Relaxed structures from a DFT study of interstitial N in La2O3 (Ia-3)

They can include metastable forms and reference structures, such as a clean host or a free molecule. Learned potentials proposed many of the starting structures, and made any amorphous part.

A periodic cell (La32NO48, charge +1, atomic moments summing to 1.5 μB), relaxed in r2SCAN with forces of up to 0.39 eV/Å left:
81
Lattice="0 0 -11.3787 0 11.3787 0 11.3787 0 0" pbc="T T T"
La 8.542 8.227 -11.371
La 5.618 5.785 -11.335
O 1.522 7.143 -10.291
N 4.651 8.381 -10.257
O 4.078 1.401 -10.227
O 7.231 4.252 -10.243
O 9.81 9.944 -10.224
O 4.677 9.638 -10.022
O 7.119 1.153 -9.857
O 10.189 1.625 -9.931
O 1.159 4.104 -9.926
O 1.526 10.185 -9.884
O 4.21 4.526 -9.795
O 9.927 6.852 -9.795
O 6.966 7.285 -9.818
La 5.679 2.846 -8.884
La 11.377 8.541 -8.882
La 8.847 0.014 -8.554
La 2.512 5.713 -8.563
La 3.116 0.034 -8.508
La 8.23 5.654 -8.546
La 11.373 2.862 -8.223
La 5.829 8.413 -7.968
O 1.47 1.148 -7.321
O 9.929 4.514 -7.283
O 4.495 1.575 -7.173
O 6.856 4.06 -7.165
O 4.25 6.794 -7.237
O 1.167 7.278 -7.184
O 10.224 9.806 -7.174
O 7.18 10.225 -7.244
O 9.793 1.461 -6.871
O 1.592 4.239 -6.873
O 4.122 9.896 -6.934
O 7.327 7.098 -6.775
La 5.685 0.017 -5.692
La 11.369 0.004 -5.714
La 2.839 2.535 -5.704
La 8.538 3.161 -5.695
La 5.694 5.633 -5.666
La 11.369 5.688 -5.705
La 2.838 8.196 -5.707
La 8.563 8.884 -5.673
O 1.588 9.925 -4.573
O 7.267 1.455 -4.538
O 4.108 4.198 -4.545
O 9.779 7.152 -4.54
O 1.149 1.605 -4.264
O 4.535 7.27 -4.262
O 10.204 4.125 -4.237
O 6.833 9.797 -4.235
O 4.219 1.16 -4.111
O 7.149 4.51 -4.094
O 1.455 6.855 -4.136
O 9.905 10.234 -4.135
La 5.678 2.866 -3.185
La 11.338 8.522 -3.24
La 2.482 0.031 -2.888
La 3.148 5.656 -2.886
La 8.21 11.374 -2.869
La 8.831 5.705 -2.849
La 11.364 2.862 -2.543
La 5.649 8.54 -2.532
O 9.896 1.183 -1.598
O 1.444 4.522 -1.594
O 1.005 9.859 -1.564
O 4.152 10.209 -1.576
O 6.844 1.607 -1.496
O 7.109 6.884 -1.547
O 10.211 7.281 -1.476
O 4.535 4.122 -1.446
O 3.99 7.143 -1.289
O 1.575 1.483 -1.187
O 9.761 4.235 -1.191
O 7.229 9.954 -1.16
La 2.561 8.786 -0.253
La 5.693 0.128 -0.153
La 11.353 0.066 -0.013
La 8.521 2.557 -0.016
La 2.831 3.187 -0.02
La 11.334 5.659 -0.004

A periodic cell (La32NO48, charge +3), relaxed in r2SCAN with forces of up to 0.44 eV/Å left:
81
Lattice="0 0 -11.3787 0 11.3787 0 11.3787 0 0" pbc="T T T"
La 11.37 11.362 -11.376
O 4.067 1.448 -10.21
O 7.283 4.26 -10.226
O 1.569 7.135 -10.215
O 9.782 9.907 -10.223
O 10.205 1.555 -9.907
O 1.128 4.104 -9.916
O 4.202 4.57 -9.891
O 6.865 7.298 -9.939
O 4.477 9.764 -9.921
O 7.129 1.133 -9.834
O 9.896 6.837 -9.78
O 1.465 10.214 -9.765
La 5.67 2.872 -9.352
La 11.366 8.525 -8.876
La 8.264 5.773 -8.618
La 3.091 11.306 -8.591
La 2.49 5.677 -8.538
La 8.842 11.349 -8.537
La 11.344 2.83 -8.216
La 5.67 8.527 -8.22
O 9.735 4.444 -7.251
O 4.223 6.835 -7.256
O 1.546 1.203 -7.242
O 1.141 7.273 -7.173
O 10.194 9.751 -7.171
O 7.117 10.207 -7.236
O 4.585 2.213 -7.123
O 6.344 3.408 -6.883
O 7.259 7.051 -6.874
O 4.094 9.988 -6.863
O 9.825 1.41 -6.84
O 1.478 4.24 -6.831
N 5.628 2.466 -6.415
La 11.308 5.73 -5.718
La 2.795 8.213 -5.714
La 8.549 8.818 -5.702
La 0.003 11.293 -5.715
La 5.628 5.803 -5.584
La 2.586 2.596 -5.527
La 8.697 3.046 -5.534
La 5.727 11.216 -5.539
O 4.08 4.234 -4.554
O 9.76 7.136 -4.518
O 1.585 9.893 -4.522
O 7.362 1.362 -4.445
O 4.518 7.279 -4.254
O 4.186 1.167 -4.188
O 1.046 1.554 -4.194
O 10.261 4.086 -4.206
O 7.155 4.475 -4.186
O 1.442 6.83 -4.153
O 6.842 9.731 -4.226
O 9.919 10.172 -4.132
La 5.688 2.817 -3.178
La 11.374 8.508 -3.167
La 3.123 5.683 -2.848
La 8.843 5.683 -2.842
La 8.256 11.324 -2.803
La 2.492 11.35 -2.838
La 11.351 2.833 -2.461
La 5.665 8.521 -2.51
O 9.909 1.142 -1.559
O 1.446 4.53 -1.593
O 7.131 6.85 -1.629
O 4.208 10.203 -1.615
O 4.523 4.096 -1.487
O 10.197 7.257 -1.468
O 1.149 9.784 -1.46
O 6.825 1.567 -1.443
O 1.574 1.45 -1.16
O 9.77 4.219 -1.156
O 4.069 7.145 -1.203
O 7.239 9.884 -1.164
La 2.77 3.192 -0.051
La 5.663 5.762 -0.074
La 8.569 2.48 -0.03
La 11.369 5.691 -0.019
La 8.534 8.225 -0.035
La 2.816 8.824 -0.023
La 5.675 11.304 -0.044

A periodic cell (La32NO48, atomic moments summing to 0.7 μB), relaxed in r2SCAN with forces of up to 0.36 eV/Å left:
81
Lattice="0 0 -11.3787 0 11.3787 0 11.3787 0 0" pbc="T T T"
O 1.607 7.143 -10.264
O 9.777 9.933 -10.263
O 4.104 1.455 -10.235
O 7.292 4.231 -10.231
O 10.22 1.614 -9.939
O 1.189 4.099 -9.936
O 6.858 7.268 -9.93
O 4.534 9.789 -9.93
O 7.135 1.179 -9.835
O 4.252 4.513 -9.82
O 9.919 6.859 -9.815
O 1.455 10.226 -9.806
La 5.704 2.832 -8.882
La 11.317 8.589 -8.926
La 2.577 5.637 -8.594
La 3.186 11.371 -8.551
La 8.848 0.046 -8.55
La 8.223 5.69 -8.542
La 0.012 2.856 -8.213
La 5.697 8.529 -8.217
O 1.475 1.157 -7.302
O 9.938 4.553 -7.253
O 4.249 6.848 -7.282
O 7.131 10.224 -7.296
O 4.542 1.578 -7.17
O 6.862 4.096 -7.169
N 1.273 7.202 -7.206
O 10.1 9.947 -7.229
O 9.819 1.504 -6.856
O 1.594 4.223 -6.867
O 7.294 7.149 -6.87
O 4.103 9.908 -6.848
O 0.442 8.097 -6.589
La 2.854 2.507 -5.707
La 8.538 3.171 -5.703
La 5.709 5.683 -5.708
La 8.569 8.866 -5.733
La 0.025 11.348 -5.739
La 5.702 11.368 -5.704
La 11.371 5.611 -5.593
La 2.923 8.225 -5.608
O 7.291 1.453 -4.552
O 4.117 4.223 -4.546
O 9.771 7.114 -4.499
O 1.653 9.945 -4.482
O 1.162 1.591 -4.252
O 6.877 9.778 -4.252
O 10.227 4.085 -4.221
O 4.57 7.271 -4.221
O 4.241 1.163 -4.121
O 7.159 4.524 -4.116
O 1.498 6.821 -4.072
O 9.943 10.21 -4.148
La 5.707 2.835 -3.196
La 0.015 8.529 -3.213
La 8.225 11.368 -2.874
La 2.53 0.012 -2.845
La 3.208 5.673 -2.834
La 8.856 5.687 -2.834
La 0.012 2.829 -2.519
La 5.714 8.537 -2.52
O 9.922 1.153 -1.608
O 1.48 4.516 -1.604
O 7.16 6.849 -1.591
O 4.244 10.213 -1.604
O 6.862 1.57 -1.494
O 4.552 4.084 -1.471
O 10.232 7.28 -1.473
O 1.155 9.791 -1.471
O 1.584 1.468 -1.163
O 9.809 4.222 -1.166
O 4.126 7.152 -1.163
O 7.286 9.918 -1.183
La 0.002 0.01 -0.019
La 5.694 -0.001 -0.019
La 8.535 2.518 -0.027
La 2.854 3.158 -0.022
La 0.021 5.694 -0.022
La 5.712 5.687 -0.018
La 8.536 8.203 -0.024
La 2.843 8.863 -0.02

A periodic cell (La64NO96, charge +2, atomic moments summing to 0.8 μB), relaxed in r2SCAN with forces of up to 0.17 eV/Å left:
161
Lattice="-11.3787 -11.3787 0 -11.3787 0 -11.3787 0 -11.3787 -11.3787" pbc="T T T"
O -12.925 -12.838 -21.583
O -15.901 -15.48 -21.297
O -18.524 -18.226 -21.179
La -14.558 -17.072 -19.908
La -13.892 -11.377 -19.913
N -10.814 -11.383 -19.934
La -11.49 -8.443 -19.668
La -17.086 -14.222 -19.595
O -10.034 -10.585 -19.122
O -15.621 -12.538 -18.662
O -18.544 -15.923 -18.648
O -18.219 -21.143 -18.515
O -15.902 -18.653 -18.533
O -12.644 -13.077 -18.459
O -21.198 -18.653 -18.27
O -15.512 -15.624 -18.23
O -12.922 -9.918 -18.243
La -14.213 -19.582 -17.065
La -17.07 -17.069 -17.08
La -19.912 -14.55 -17.069
La -11.363 -5.698 -17.051
La -14.293 -13.941 -17.042
La -11.482 -11.467 -17.01
La -8.476 -8.815 -17.009
O -15.464 -21.292 -15.883
O -18.696 -18.552 -15.917
O -12.97 -15.618 -15.895
O -9.821 -12.845 -15.943
O -15.478 -9.914 -15.924
O -10.219 -9.812 -15.719
O -12.546 -18.651 -15.601
O -18.225 -15.498 -15.606
O -15.935 -12.945 -15.595
O -12.537 -7.276 -15.611
O -15.624 -18.231 -15.483
O -21.289 -15.912 -15.475
O -9.907 -15.906 -15.48
O -12.844 -12.539 -15.477
O -7.146 -10.2 -15.486
La -17.058 -19.911 -14.527
La -11.379 -14.252 -14.546
La -19.589 -17.065 -14.223
La -13.913 -17.064 -14.22
La -14.549 -11.365 -14.236
La -8.86 -11.394 -14.237
La -3.169 -11.389 -14.209
La -13.885 -5.686 -14.225
La -11.379 -19.878 -13.904
La -17.055 -14.22 -13.917
La -5.682 -14.229 -13.89
La -11.368 -8.536 -13.913
O -12.844 -21.59 -12.97
O -9.907 -18.226 -12.966
O -15.625 -15.902 -12.959
O -18.528 -12.554 -12.963
O -7.154 -12.541 -12.985
O -12.826 -10.207 -12.986
O -9.913 -6.841 -12.971
O -10.212 -12.967 -12.863
O -15.88 -9.789 -12.855
O -4.555 -9.808 -12.853
O -12.541 -15.479 -12.842
O -6.846 -7.252 -12.839
O -12.533 -4.102 -12.836
O -21.599 -12.943 -12.73
O -12.969 -18.514 -12.552
O -15.464 -12.839 -12.561
O -9.784 -9.915 -12.586
O -18.697 -15.576 -12.53
O -7.261 -15.603 -12.542
O -4.097 -12.841 -12.523
O -12.929 -7.148 -12.547
La -11.483 -22.667 -11.438
La -8.523 -19.574 -11.391
La -11.377 -17.055 -11.392
La -14.212 -14.55 -11.38
La -19.859 -13.938 -11.432
La -8.533 -13.898 -11.383
La -17.001 -11.365 -11.447
La -11.369 -11.388 -11.394
La -5.702 -11.38 -11.371
La -14.183 -8.855 -11.388
La -2.915 -8.81 -11.404
La -8.537 -8.205 -11.383
La -11.37 -5.682 -11.392
La -5.698 -5.68 -11.359
La -14.229 -3.17 -11.386
O -18.566 -9.902 -10.263
O -9.784 -15.612 -10.214
O -12.953 -12.846 -10.222
O -7.291 -9.91 -10.219
O -15.466 -7.151 -10.227
O -4.14 -7.132 -10.217
O -9.823 -4.107 -10.179
O -1.269 -9.673 -9.989
O -10.232 -18.651 -9.929
O -15.899 -15.481 -9.909
O -18.216 -12.991 -9.932
O -6.859 -12.965 -9.922
O -12.517 -9.793 -9.928
O -10.216 -7.239 -9.923
O -12.839 -15.914 -9.798
O -9.919 -12.542 -9.807
O -15.59 -10.228 -9.804
O -4.244 -10.221 -9.786
O -7.17 -6.837 -9.797
O -12.846 -4.542 -9.779
O -10.02 -0.819 -9.34
La -11.369 -14.23 -8.863
La -17.009 -8.483 -8.897
La -5.708 -8.538 -8.853
La -11.489 -2.936 -8.779
La -8.862 -17.078 -8.542
La -19.174 -11.378 -8.536
La -13.87 -11.377 -8.535
La -8.219 -11.38 -8.537
La -8.867 -5.68 -8.529
La -3.179 -5.689 -8.538
La -11.373 -8.529 -8.205
La -5.631 -2.895 -8.169
O -15.586 -12.532 -7.264
O -9.92 -10.217 -7.266
O -12.838 -6.841 -7.268
O -1.464 -6.835 -7.288
O -7.146 -4.533 -7.27
O -10.212 -15.522 -7.146
O -12.518 -12.966 -7.143
O -6.864 -9.791 -7.149
O -4.526 -7.277 -7.149
O -10.235 -4.11 -7.139
O -7.288 -12.847 -6.854
O -9.787 -7.147 -6.855
O -12.955 -9.911 -6.844
O -4.086 -4.23 -6.841
O -7.186 -1.474 -6.806
La -14.183 -13.903 -5.679
La -11.37 -11.373 -5.681
La -5.705 -11.374 -5.702
La -8.539 -8.861 -5.685
La -2.855 -8.207 -5.684
La -11.376 -5.705 -5.671
La -5.687 -5.7 -5.678
La -8.523 -3.183 -5.683
La -5.619 -0.012 -5.626
O -9.784 -12.842 -4.485
O -7.265 -7.151 -4.53
O -1.547 -4.23 -4.525
O -10.219 -9.791 -4.209
O -6.843 -4.1 -4.226
O -4.5 -1.586 -4.215
O -12.825 -12.546 -4.083
O -7.157 -10.215 -4.088
O -4.215 -6.849 -4.107
La -11.369 -14.217 -3.156
La -5.688 -8.526 -3.18
La -8.863 -11.358 -2.834
La -8.196 -5.688 -2.846
O -4.213 -4.529 -1.583
O -6.843 -7.273 -1.466
O -9.824 -9.91 -1.127
La -5.686 -5.676 -0.012

A periodic cell (La32NO48, atomic moments summing to 0.7 μB), relaxed in r2SCAN:
81
Lattice="0 0 -11.3787 0 11.3787 0 11.3787 0 0" pbc="T T T"
La 8.477 2.452 -11.361
La 2.811 3.143 -11.372
La 8.503 8.172 -11.369
La 11.354 11.321 -11.373
La 11.354 5.694 -11.34
O 4.088 1.409 -10.242
O 7.245 4.176 -10.222
O 1.565 7.131 -10.198
O 9.766 9.875 -10.198
O 4.519 9.718 -9.951
O 10.194 1.545 -9.917
O 1.131 4.079 -9.907
O 6.825 7.204 -9.927
O 7.134 1.098 -9.81
O 4.206 4.484 -9.799
O 9.891 6.84 -9.759
O 1.449 10.155 -9.808
La 5.691 2.8 -8.889
La 11.37 8.492 -8.842
La 3.178 11.3 -8.571
La 8.202 5.631 -8.533
La 2.509 5.665 -8.535
La 8.844 11.344 -8.533
La 11.374 2.804 -8.221
La 5.684 8.471 -8.22
O 1.479 1.109 -7.345
O 4.223 6.811 -7.27
O 7.158 10.15 -7.288
O 4.626 1.465 -7.226
O 6.847 4.052 -7.156
O 9.921 4.48 -7.244
O 1.142 7.219 -7.124
O 10.237 9.781 -7.146
O 1.606 4.179 -6.905
O 7.298 7.113 -6.878
O 4.097 9.848 -6.867
O 9.802 1.412 -6.845
La 2.978 2.504 -5.854
La 8.527 3.124 -5.675
La 5.715 5.664 -5.683
La 2.836 8.16 -5.687
La 8.547 8.805 -5.699
La 5.695 11.292 -5.698
La 11.371 11.319 -5.742
La 0.03 5.578 -5.638
O 4.211 4.188 -4.606
O 7.268 1.397 -4.532
O 9.806 7.1 -4.536
O 1.594 9.931 -4.516
N 1.1 1.728 -4.305
O 4.212 1.095 -4.153
O 10.149 4.063 -4.169
O 4.499 7.218 -4.229
O 6.856 9.703 -4.237
O 7.154 4.486 -4.092
O 1.456 6.812 -4.094
O 9.923 10.178 -4.13
O 1.629 2.92 -3.932
La 5.677 2.786 -3.202
La 11.374 8.5 -3.18
La 3.13 5.563 -2.882
La 8.83 5.679 -2.844
La 2.534 11.346 -2.812
La 8.193 11.314 -2.849
La 5.657 8.464 -2.531
La 11.246 2.887 -2.35
O 7.116 6.814 -1.587
O 4.189 10.181 -1.619
O 9.845 1.079 -1.534
O 6.817 1.522 -1.473
O 4.498 4.035 -1.486
O 1.431 4.575 -1.468
O 10.191 7.278 -1.456
O 1.161 9.763 -1.475
O 1.541 1.425 -1.151
O 4.063 7.078 -1.191
O 7.241 9.861 -1.167
O 9.713 4.236 -1.094
La 5.659 5.638 -0.017
La 2.821 8.794 -0.018
La 5.668 11.328 -0.02

A periodic cell (La32NO48, charge +3), relaxed in HSE06:
81
Lattice="0 0 -11.3787 0 11.3787 0 11.3787 0 0" pbc="T T T"
O 4.168 1.469 -10.242
O 7.25 4.227 -10.23
O 1.544 7.302 -10.157
O 9.851 9.883 -10.199
O 10.21 1.638 -10.004
O 1.137 4.177 -9.937
O 6.834 7.269 -9.916
O 4.495 9.782 -9.932
O 7.164 1.158 -9.801
O 4.208 4.534 -9.812
O 9.881 6.786 -9.79
O 1.217 10.634 -9.278
La 5.722 2.894 -8.891
La 11.216 8.334 -8.78
N 0.523 0.002 -8.539
La 3.601 0 -8.534
La 8.905 0.002 -8.535
La 2.514 5.691 -8.535
La 8.138 5.689 -8.536
La 11.214 3.045 -8.29
La 5.72 8.485 -8.178
O 1.214 0.741 -7.791
O 9.881 4.594 -7.279
O 4.209 6.843 -7.256
O 7.165 10.22 -7.271
O 6.833 4.111 -7.152
O 4.494 1.599 -7.137
O 1.135 7.202 -7.132
O 10.21 9.744 -7.067
O 9.851 1.496 -6.87
O 1.545 4.077 -6.914
O 7.251 7.153 -6.842
O 4.169 9.911 -6.825
La 8.509 3.183 -5.68
La 5.683 5.696 -5.678
La 2.831 8.2 -5.685
La 8.506 8.82 -5.667
La 2.922 2.592 -5.593
La 0.004 5.664 -5.637
La 5.743 11.372 -5.636
La 11.216 11.34 -5.498
O 7.286 1.462 -4.524
O 4.08 4.216 -4.526
O 9.819 7.139 -4.518
O 1.535 9.934 -4.513
O 1.181 1.591 -4.314
O 10.197 4.1 -4.23
O 4.509 7.271 -4.229
O 6.854 9.798 -4.224
O 4.237 1.189 -4.082
O 7.136 4.525 -4.106
O 1.467 6.846 -4.097
O 9.902 10.2 -4.041
La 5.706 2.859 -3.143
La 0.004 8.486 -3.15
La 2.526 0.002 -2.845
La 8.164 -0.001 -2.844
La 3.175 5.689 -2.846
La 8.845 5.691 -2.847
La 0.008 2.895 -2.541
La 5.709 8.519 -2.547
O 9.902 1.181 -1.654
O 1.467 4.535 -1.593
O 7.136 6.853 -1.583
O 4.237 10.188 -1.61
O 6.854 1.582 -1.467
O 4.51 4.11 -1.461
O 10.198 7.278 -1.461
O 1.181 9.787 -1.377
O 1.534 1.444 -1.176
O 9.818 4.241 -1.176
O 4.079 7.163 -1.166
O 7.285 9.917 -1.166
La 11.214 0.039 -0.193
La 5.74 0.009 -0.057
La 0.003 5.713 -0.053
La 2.923 8.787 -0.097
La 8.507 2.559 -0.022
La 2.831 3.178 -0.008
La 5.681 5.685 -0.01
La 8.51 8.197 -0.013

A periodic cell (La32NO48, charge +2, net moment 1 μB), relaxed in HSE06 with forces of up to 0.33 eV/Å left:
81
Lattice="0 0 -11.3787 0 11.3787 0 11.3787 0 0" pbc="T T T"
O 4.182 1.493 -10.285
O 7.252 4.24 -10.238
O 1.548 7.291 -10.175
O 9.82 9.909 -10.206
O 10.162 1.619 -9.957
O 4.507 9.784 -9.958
O 1.126 4.165 -9.941
O 6.841 7.274 -9.925
O 7.131 1.16 -9.814
O 4.202 4.552 -9.819
O 9.902 6.848 -9.774
O 1.203 10.773 -9.304
La 5.715 2.905 -8.901
La 11.254 8.456 -8.774
La 3.568 0.023 -8.561
La 2.487 5.7 -8.54
La 8.169 5.696 -8.543
La 8.827 11.368 -8.534
La 11.25 2.955 -8.293
La 5.694 8.485 -8.191
N 1.073 11.029 -7.992
O 1.369 0.946 -7.706
O 9.886 4.553 -7.285
O 4.19 6.839 -7.269
O 7.1 10.222 -7.282
O 6.842 4.112 -7.167
O 4.524 1.608 -7.148
O 1.119 7.231 -7.137
O 10.047 9.694 -7.108
O 9.826 1.453 -6.877
O 1.545 4.115 -6.902
O 7.226 7.133 -6.856
O 4.165 9.905 -6.83
La 8.512 3.171 -5.696
La 5.661 5.674 -5.699
La 11.373 5.668 -5.661
La 2.824 8.21 -5.698
La 8.474 8.804 -5.666
La 2.877 2.549 -5.638
La 11.265 11.278 -5.629
La 5.72 11.366 -5.637
O 7.281 1.462 -4.527
O 4.056 4.196 -4.549
O 9.801 7.131 -4.512
O 1.542 9.905 -4.497
O 1.146 1.565 -4.319
O 10.189 4.096 -4.235
O 4.514 7.267 -4.24
O 6.842 9.807 -4.212
O 4.207 1.181 -4.096
O 7.127 4.523 -4.118
O 1.455 6.847 -4.103
O 9.909 10.198 -4.088
La 5.688 2.85 -3.172
La 11.37 8.5 -3.157
La 2.495 0.001 -2.853
La 8.191 0.003 -2.855
La 3.166 5.684 -2.868
La 8.843 5.685 -2.848
La 0.001 2.881 -2.54
La 5.696 8.528 -2.545
O 9.914 1.177 -1.607
O 1.459 4.548 -1.599
O 7.132 6.857 -1.594
O 4.222 10.194 -1.622
O 6.861 1.594 -1.488
O 4.516 4.117 -1.475
O 10.193 7.277 -1.46
O 1.165 9.796 -1.361
O 1.546 1.469 -1.187
O 9.806 4.238 -1.174
O 4.067 7.165 -1.177
O 7.29 9.921 -1.182
La 5.733 0.017 -0.09
La 11.264 0.074 -0.084
La 2.915 8.798 -0.09
La 8.514 2.548 -0.018
La 2.829 3.189 -0.017
La 5.682 5.701 -0.017
La 11.368 5.719 -0.032
La 8.516 8.207 -0.011

A periodic cell (La32NO48, charge +1, net moment 2 μB), relaxed in HSE06 with forces of up to 0.76 eV/Å left:
81
Lattice="0 0 -11.3787 0 11.3787 0 11.3787 0 0" pbc="T T T"
La 0.007 0.011 -11.368
La 2.874 3.199 -11.368
La 5.707 5.702 -11.371
La 8.535 8.213 -11.375
La 2.867 8.861 -11.37
La 8.505 2.497 -11.344
La 0.021 5.757 -11.325
O 4.122 1.466 -10.239
O 7.274 4.232 -10.193
O 1.611 7.168 -10.203
O 9.819 9.924 -10.247
O 10.227 1.583 -9.909
O 1.17 4.109 -9.906
O 6.87 7.262 -9.907
O 4.548 9.789 -9.932
O 7.152 1.158 -9.813
O 4.237 4.533 -9.788
O 9.928 6.857 -9.775
O 1.48 10.231 -9.779
La 5.726 2.862 -8.884
La 0.016 8.51 -8.902
La 3.223 11.363 -8.563
La 8.833 11.363 -8.573
La 2.531 5.696 -8.522
La 8.229 5.672 -8.515
La 0.021 2.821 -8.189
La 5.698 8.515 -8.207
O 4.245 6.836 -7.256
O 7.138 10.204 -7.271
O 1.521 1.149 -7.246
O 4.602 1.58 -7.19
O 9.95 4.489 -7.229
O 10.148 9.688 -7.228
O 6.904 4.069 -7.128
O 1.18 7.304 -7.138
O 9.821 1.373 -6.91
O 1.631 4.228 -6.853
O 7.281 7.127 -6.859
O 4.12 9.909 -6.86
La 0.009 11.104 -5.952
La 3.033 2.584 -5.838
La 0.026 5.693 -5.661
La 5.744 5.679 -5.681
La 2.891 8.186 -5.682
La 8.501 8.829 -5.682
La 5.713 11.348 -5.685
La 8.604 3.139 -5.649
O 4.152 4.232 -4.552
O 7.281 1.448 -4.52
O 9.809 7.151 -4.526
O 1.615 9.965 -4.529
N 1.07 1.795 -4.347
O 11.244 1.493 -4.23
O 4.57 7.267 -4.215
O 6.859 9.799 -4.219
O 9.933 10.159 -4.19
O 4.167 1.192 -4.148
O 10.254 4.176 -4.136
O 7.193 4.505 -4.095
O 1.492 6.872 -4.097
La 5.709 2.839 -3.177
La 0.011 8.541 -3.178
La 8.259 0.008 -2.864
La 3.209 5.703 -2.841
La 8.866 5.733 -2.844
La 2.574 11.332 -2.793
La 5.715 8.537 -2.506
La 11.282 3.025 -2.254
O 7.155 6.871 -1.578
O 4.224 10.234 -1.603
O 9.89 1.195 -1.502
O 6.853 1.574 -1.476
O 4.545 4.117 -1.468
O 1.486 4.616 -1.516
O 10.227 7.311 -1.453
O 1.199 9.81 -1.461
O 1.586 1.502 -1.237
O 4.122 7.165 -1.158
O 7.298 9.93 -1.179
O 9.764 4.288 -1.07
La 5.712 0.004 -0.02

A periodic cell (La32NO48, net moment 1 μB), relaxed in HSE06 with forces of up to 0.63 eV/Å left:
81
Lattice="0 0 -11.3787 0 11.3787 0 11.3787 0 0" pbc="T T T"
La 2.881 3.185 -11.372
La 0.068 5.746 -11.366
La 8.575 8.216 -11.375
La 2.887 8.851 -11.369
La 5.689 11.341 -11.355
La 0.057 11.374 -11.355
La 8.492 2.356 -11.251
O 4.107 1.458 -10.191
O 1.6 7.148 -10.235
O 9.839 9.915 -10.195
O 7.307 4.173 -10.149
O 1.203 4.131 -9.919
O 6.901 7.245 -9.919
O 4.54 9.764 -9.889
O 10.297 1.534 -9.847
O 4.275 4.534 -9.805
O 9.968 6.847 -9.804
O 1.505 10.199 -9.77
O 7.15 1.103 -9.722
La 0.037 8.534 -8.85
La 5.702 2.846 -8.835
La 2.568 5.696 -8.542
La 8.248 5.676 -8.528
La 3.213 11.372 -8.504
La 8.932 11.36 -8.481
La 0.062 2.848 -8.187
La 5.747 8.533 -8.195
O 9.978 4.53 -7.266
O 4.266 6.876 -7.292
O 1.517 1.166 -7.24
O 6.894 4.097 -7.155
O 1.229 7.285 -7.16
O 7.205 10.221 -7.244
O 4.565 1.585 -7.118
O 10.278 9.813 -7.137
O 1.669 4.235 -6.853
O 9.856 1.473 -6.82
O 7.324 7.159 -6.848
O 4.172 9.925 -6.828
La 0.048 0.02 -5.669
La 5.74 0.014 -5.661
La 2.914 2.524 -5.66
La 8.591 3.206 -5.676
La 0.081 5.699 -5.695
La 5.72 5.684 -5.71
La 2.908 8.213 -5.683
La 8.579 8.893 -5.691
O 9.905 7.222 -4.615
O 7.337 1.487 -4.5
O 4.159 4.229 -4.503
O 1.654 9.947 -4.519
O 1.202 1.613 -4.189
O 10.284 4.151 -4.21
O 7.19 4.601 -4.208
O 4.567 7.269 -4.221
O 6.898 9.802 -4.204
O 4.295 1.186 -4.072
O 1.528 6.866 -4.103
O 9.969 10.241 -4.092
La 0.075 8.57 -3.182
La 5.806 2.876 -3.14
La 8.879 5.845 -2.967
La 2.58 0.012 -2.822
La 3.223 5.689 -2.838
La 8.231 11.375 -2.812
La 0.044 2.808 -2.533
La 5.715 8.536 -2.504
O 8.475 3.934 -1.622
O 1.451 4.514 -1.589
O 7.197 6.907 -1.601
O 4.249 10.199 -1.56
O 9.956 1.154 -1.541
O 4.565 4.098 -1.459
O 10.269 7.341 -1.478
O 1.223 9.809 -1.451
O 6.804 1.469 -1.434
O 1.619 1.473 -1.162
N 9.661 4.304 -1.096
O 4.157 7.129 -1.146
O 7.299 9.907 -1.133
La 5.792 5.643 -0.026

A periodic cell (La32NO48, charge -1), relaxed in HSE06 with forces of up to 0.20 eV/Å left:
81
Lattice="0 0 -11.3787 0 11.3787 0 11.3787 0 0" pbc="T T T"
La 8.53 2.514 -11.366
La 2.854 3.203 -11.377
La 0.011 5.726 -11.377
O 4.134 1.482 -10.23
O 7.268 4.251 -10.208
O 1.591 7.172 -10.224
O 9.802 9.924 -10.226
O 10.222 1.594 -9.898
O 1.16 4.133 -9.922
O 6.866 7.284 -9.927
O 4.551 9.797 -9.939
O 7.157 1.167 -9.803
O 4.239 4.549 -9.795
O 9.922 6.869 -9.795
O 1.479 10.218 -9.801
La 5.701 2.854 -8.874
La 0.012 8.548 -8.875
La 3.205 0.008 -8.558
La 8.873 0.004 -8.541
La 2.518 5.705 -8.54
La 8.215 5.695 -8.536
La 0.023 2.848 -8.211
La 5.701 8.539 -8.213
O 1.497 1.168 -7.37
O 9.932 4.537 -7.265
O 4.245 6.851 -7.288
O 7.162 10.211 -7.289
O 4.576 1.574 -7.181
O 6.874 4.103 -7.153
O 1.167 7.281 -7.157
O 10.209 9.783 -7.184
O 9.802 1.465 -6.871
O 1.611 4.25 -6.885
O 7.278 7.143 -6.869
O 4.127 9.913 -6.869
La 5.709 0.001 -5.691
La 2.876 2.511 -5.712
La 8.562 3.179 -5.686
La 0.031 5.671 -5.678
La 5.705 5.686 -5.697
La 2.863 8.199 -5.697
La 8.546 8.861 -5.695
La 0.027 11.367 -5.743
O 1.629 9.884 -4.574
O 7.313 1.466 -4.531
O 4.14 4.241 -4.539
O 9.815 7.132 -4.547
N 1.25 1.718 -4.312
O 10.195 4.139 -4.203
O 4.554 7.275 -4.235
O 6.849 9.799 -4.236
O 4.288 1.155 -4.125
O 7.164 4.537 -4.113
O 1.485 6.842 -4.112
O 9.865 10.109 -4.129
O 0.26 0.903 -3.621
La 5.706 2.838 -3.19
La 0.015 8.551 -3.202
La 2.466 0.047 -2.873
La 8.257 0.01 -2.86
La 3.2 5.688 -2.851
La 8.869 5.713 -2.854
La 11.348 2.904 -2.462
La 5.69 8.56 -2.524
O 1.49 4.594 -1.551
O 7.152 6.875 -1.589
O 4.226 10.231 -1.593
O 9.84 1.167 -1.463
O 6.844 1.592 -1.472
O 4.552 4.118 -1.471
O 10.218 7.3 -1.474
O 1.153 9.788 -1.459
O 4.116 7.164 -1.167
O 7.288 9.931 -1.178
O 1.602 1.507 -1.084
O 9.783 4.268 -1.138
La 0.008 0.024 -0.012
La 5.692 0.016 -0.032
La 5.699 5.707 -0.007
La 8.542 8.22 -0.011
La 2.847 8.889 -0.023
